Formula  Space group  Case  Functional  Remark  Work function [eV]  measured
Ga4NAs2Sb (100) surface  #121  8.3 Å thin film  HSE06  doubtful: the cells may differ in a second way, such as a distortion that only some of them made, so their differences needn't come from the stated change  4.5  -
Pd4P (110) surface  #88  3.6 Å thin film  PBEsol  -  4.8  -
PdCr2Te6  #162  ultrathin sheet, layer count 1  vdW-DF-C09  -  5.1  -
CuNiLaCa (110) surface  #38  4.3 Å thin film  r2SCAN  -  2.6  -
Ir5Ta (100) surface  #65  3.9 Å thin film  r2SCAN+SOC  -  5.0  -
Heusler InCu2Y (110) surface  #225  4.6 Å thin film  HSE06  -  3.3  -
InNiLi2 (110) surface  #216  6.5 Å thin film  r2SCAN  -  3.7  -
NiAl5  -  (110) film, about 8 Å thick, with Ti for the outermost Al  r2SCAN  doubtful  4.2  -
Sn4NiLa2 (110) surface  #38  6.4 Å thin film  r2SCAN+rVV10  -  3.8  -
Cu3Ba2O5 (010) surface  #71  3.9 Å thin film  HISS  doubtful  2.7  -
CdAuCs2O (010) surface  #11  7.3 Å thin film  HSE06  -  2.4  -
InPd4Y5 (101) surface  #123  10.3 Å thin film  r2SCAN  doubtful: the cells may differ in a second way, such as a distortion that only some of them made, so their differences needn't come from the stated change  3.6  -
MoTa4  -  (100) surface slab, ≈11-Å-thick layer, film plane {210} in the underlying cubic frame, outermost Ta exchanged for Ni  PBEsol  -  4.5  -
CuRh2W (100) surface  #139  9.6 Å thin film  PBEsol  -  5.0  -
Ga2Co2Y (100) surface  #139  6.0 Å thin film  PBEsol  -  4.1  -
vanadium(IV) selenide  #187  ultrathin sheet, number of layers: 4  rVV10  -  5.4  VSe2 (P-3m1): work function = 5 eV (film, 1 layer, 300 K, synchrotron photoemission)
ZnAu3Y3Mg2 (010) surface  #38  6.5 Å thin film  r2SCAN  -  3.3  -
SnAg5  -  (010) surface slab, ≈9-Å-thick layer, film plane {110} in the underlying cubic frame, outermost Ag exchanged for In  r2SCAN  -  3.9  -
La3Pd3Ge  Imm2  (010) surface, 8.6 Å film  PBEsol  -  3.4  -
AlCuGe (110) surface  #216  8.1 Å thin film  LDA  -  4.7  -
Sn3Co2 (0001) surface  #194  18.9 Å thin film  HSE06  -  4.3  -
AlNiTh (10-10) surface  #189  6.0 Å thin film  rVV10  -  3.2  -
TlOsOCl4  #12  ultrathin sheet, layer count 1  r2SCAN  doubtful  6.6  -
In5Cu2Sr (010) surface  #12  7.8 Å thin film  LDA  -  4.2  -